ZrPd2Sn (space group P63/mmc); optB86b-vdW; ΔEf -0.72 eV/atom
NiAgTe (space group P4/nmm); r2SCAN+rVV10; atomic volume 18.3 Å³/atom
CaCuAl (space group P-62m); PET-OMat-S (machine-learned potential); ΔEf -0.25 eV/atom
HfTi2FeOs2Al6 (space group Imm2); GGA-PBEsol (remark: doubtful); hole conductivity effective mass (directional harmonic mean) 0.647 m_0
Mg2Cd2Zn2SeS5 (space group P1); SevenNet-l3i5 (machine-learned potential); polycrystalline shear wave velocity 2.212 km/s; elastic-constant Debye temperature TD 258.1 K
Nb4Mo (space group I4/m), +1% (001) biaxial strain; r²SCAN; lattice parameter a 7.419 Å; unit-cell edge length c 3.207 Å; ρ_calc 8.796 g/cm³; mean nearest-neighbour (NN) spacing 2.792 Å; d_min(Nb–first shell) 2.792 Å; largest Nb–ligand distance in the first coordination shell 3.385 Å
InGaAl2Sb4 (space group P-42m); r²SCAN (remark: doubtful); ε(0) 14.0
L12 MnPt3; r²SCAN; density of states within about 0.2 eV of the Fermi energy 0.705 states/eV per atom; mean Fermi velocity ⟨vF⟩ 4.783 10⁵ m/s; DOS spin polarization near EF 21.20 %; maximum site-projected spin moment 4.132 Bohr magnetons; vs measured: ordered moment 3.72 μB (for Mn, Mn site, incompletely ordered alloy, polarized neutron diffraction)
MgIr2Ga (space group Fm-3m); MS-B86bl; atomic volume 14.1 Å³/atom
Ta2W3Mn (space group R-3m); AM05; net spin moment 0.28 μB per atom
ScNiSn (space group P63mc); r²SCAN; ρ0λ along c 9.049 10⁻¹⁶ Ω m²
Zr2VAl3 (space group R-3m), +2.4% uniaxial strain along [0001]; TM; density of states within about 0.2 eV of the Fermi energy 0.867 states/eV per atom; DOS spin polarization near EF -6.93 %; maximum site-projected spin moment 0.709 Bohr magnetons
La2Ir2Zn (space group Immm), constrained to the La2Ni2Zn lattice; HSE; computed electronic band gap 0.00 eV
SrCu3SO3 (space group Pm); GGA-PBEsol; atomic volume 15.8 Å³/atom
MgTe (space group Fm-3m); r2SCAN0; computed Eg^dir 4.100 eV; vs measured: MgTe (F-43m): band gap 3.6 eV
MnCoPtNi (space group Pmmm), +1.5% (001) biaxial strain; GGA-PBEsol; minimum optical phonon frequency ω_min at the Γ point (imaginary modes negative) 157.4 1/cm
Mg3Zn2O5 (space group C2/m), -1.5% (010) biaxial strain; MACE-MPA-0 (machine-learned potential) (remark: without LO-TO splitting); highest optical phonon frequency at Γ 536 1/cm
C15 LaMg2 (space group Fd-3m); r²SCAN; density of states within about 0.2 eV of the Fermi energy 0.831 states/eV per atom
Rb2CaCl2I2 (space group I4/mmm), +2% (001) biaxial strain; PET-MAD-S 1.6 (machine-learned potential); atomic volume 39.7 Å³/atom
AlPd2Ga (space group Cmcm); GGA-PBEsol; minimum optical phonon frequency ω_min at the Γ point (imaginary modes negative) 64.20 1/cm; EPC constant λ 0.673; mean free path of electrons at 300 K 6.118 nm
Y2HfN (space group Immm), constrained to the Sc2HfN lattice; r²SCAN; mean nearest-neighbour (NN) spacing 2.240 Å; average distance from the Y site to its 2 nearest neighbors 2.292 Å
In3Ga3S3TeSe2 (space group P31m); DFT-LDA; Γ-point frequency of the computational cell's topmost phonon branch 295.9 1/cm; mixing enthalpy with respect to P3m1 InGaSSe and P3m1 InGaSTe -0.606 meV per atom
Ca4In (space group I4/m); GGA-PBEsol; K0 23 GPa
Mn5SSe3Te (space group R3m); SevenNet-l3i5 (machine-learned potential) (remark: not the ground state; without LO-TO splitting); highest optical phonon frequency at Γ 280 1/cm